Calculated properties

crystal, symmetry, case, method, result, experiment
Ca5In2Sb6(041), No. 55, -, r2SCAN meta-GGA, specific surface energy 0.57 J/m^2, -
CaPdF4, I4/mcm, -, r2SCAN meta-GGA, volume 13.2 Å^3/atom, -
Sc5Al, No. 63, -, r2SCAN meta-GGA, volume 22.9 Å^3/atom, -
Co3Ga2Ge2, No. 166, -, r2SCAN+rVV10, B_0 176 GPa, -
CuBe, Pm-3m, -, r2SCAN+rVV10, ρ_calc 6.35 g/cc; energy relative to competing phases -1 meV/atom; E_coh 4.12 eV/atom; DOS at the Fermi level 0.23 per eV per atom, -
ScTi4N6(131), No. 12, -, r2SCAN meta-GGA, specific surface energy 1.31 J/m^2, -
HfTi4N4(31-2), No. 12, -, the study of adsorption in HSE06 (starting from r2SCAN's structures), E_ad of H using HSE06 -0.69 eV; energy of adsorption of OH from the Heyd–Scuseria–Ernzerhof (HSE06) functional -1.526 eV; HSE06 adsorption energy of H relative to that of OH 0.84 eV, -
AcSiSe3, No. 14, -, r2SCAN+rVV10, static dielectric constant for point-charge screening 12.5, -
Zr4IrCu(211), No. 97, -, r2SCAN meta-GGA, specific surface energy 1.80 J/m^2, -
Ba3Lu4O9, R32, -, r2SCAN meta-GGA, enthalpy of formation -3.48 eV/atom, -
SrGaSn, No. 194, -, r2SCAN+rVV10, calculated band gap 0.00 eV, -
Ca3Ga2N4, No. 142, -, "derived from HSE06, and from the study of doping limits (r2SCAN, against HSE06's band edges)", energy difference between the n-type and p-type doping limits 0.93 eV, -
LaPd3Te4, No. 223, -, r2SCAN meta-GGA, volume 27.1 Å^3/atom, -
Hf3ZrN2, C2/m, -, DFT (PBEsol), B_0 176 GPa, -
CaRhBi, No. 62, spin-paired calculation, r2SCAN meta-GGA, enthalpy of formation -0.65 eV/atom, -
CsTbCdTe3, Cmcm, -, r2SCAN+rVV10, volume 37.0 Å^3/atom, "volume = 37.03 Å³/atom (293 K, diffraction)"